First-principles data

Within r²SCAN+rVV10, orthorhombic K2TiO3 (Cmcm, #63) is found to have a computed minimum vertical gap between the valence and conduction bands of 3.96 eV.
SrSnN2 (P3m1) was studied in DFT-r2SCAN, where its crystal density equals 5.67 g/cm3, its atomization energy per atom equals 3.88 eV atom⁻¹ and its DOS at EF equals 0.071 per eV per atom.
Within r²SCAN+rVV10, rhombohedral RbF (R3m, #160) is found to have a mean atomic volume of 21.8 A^3/atom. Experiment gives RbF (Fm-3m) a volume of 22.43 Å³/atom (diffraction).
Within DFT-PBE, cubic double perovskite Sr2CrRuO6 is found to have an enthalpy of formation of -2.11 eV atom⁻¹.
Within r²SCAN+rVV10, orthorhombic CsAuTe (Pmma, #51) is found to have a crystal density of 6.51 g/cm3 and an atomization energy per atom of 3.16 eV atom⁻¹.
Within DFT-r2SCAN, zircon-type EuPO4 (remark: the magnetic order is undecided) is found to have a site magnetic moment (max.) of 5.97 Bohr magnetons, a saturation magnetisation μ_0M_s of 0.92 T and an energy by which FM order is favored over the best competing order of 0.0 meV per magnetic atom.
Within r²SCAN+U, 2H-CuFeO2 is found to have a total magnetic moment per atom of 0.00 Bohr magnetons per atom. In the lab, CuFeO2 (delafossite, rhombohedral, R-3m) shows a saturation moment per atom of 1.25 μB (powder, in a saturating field, 8 K, pulsed-field magnetization).
Within DFT-r2SCAN, LiAlO2 (R-3m) is found to have a crystal density of 3.38 g/cm3, an energy above the convex hull of competing phases of 42 meV per atom and an atomization energy per atom of 5.64 eV atom⁻¹. Experiment gives LiAlO2 (phase not stated) a density of 2.55 g/cm³.